Benchmark for C16H8S4Se4 (P-1)

Volume: calculated: r²SCAN+rVV10 14.59 Å³/atom | expt.: 15.25 Å³/atom (293 K, diffraction)